| crystal | symmetry | system | method | result | experimental value |
|---|---|---|---|---|---|
| gallium indium antimonide GaIn$_3$Sb$_4$ | Amm2, orthorhombic | uniaxial strain ∥ [010]: +1.2% | DFT (PBEsol) | energy difference ΔE with respect to the unstrained lattice 0.873 meV atom⁻¹; axial stress under uniaxial loading (tensile positive) 0.719 GPa | - |
| AgAl | Cmmm | at 10 GPa | DFT (r2SCAN) | atomic volume 15.4 A^3/atom | AgAl (R-3m) at ambient pressure: volume 17.18 Å³/atom (diffraction) |
| copper nickel telluride CuNiTe$_2$ | R-3m, rhombohedral | - | PET-OMat-S (machine-learned potential) | E$_{form}$ -0.04 eV/atom | - |
| intermetallic TaRe | P4/nmm, tetragonal | - | DFT (PBEsol) | average DOS within approximately ±0.2 eV of the Fermi level 0.669 states/eV per atom; average v$_F$ 3.660 10⁵ m/s | - |
| SiO$_2$ | P6$_2$22, hexagonal | (0001) in-plane biaxial strain of -0.5% | DFT (PBEsol) | theoretical band gap E$_g$ 5.53 eV | unstrained SiO2 (α-quartz, P3121): band gap 8.9 eV |
| Sc5NiN6 | P-3m1 | - | PET-OMat-S (machine-learned potential) | E$_{form}$ -1.52 eV/atom | - |
| hafnium titanium oxide Hf$_3$TiO$_8$ | P-4m2, tetragonal | P = 4 GPa | DFT (PBE) | atomic volume 10.8 A^3/atom | - |
| Ag$_5$FCl$_4$ | I4/mmm, tetragonal | (100) in-plane biaxial strain of +1% | DFT (PBEsol) | atomic volume 20.5 A^3/atom | - |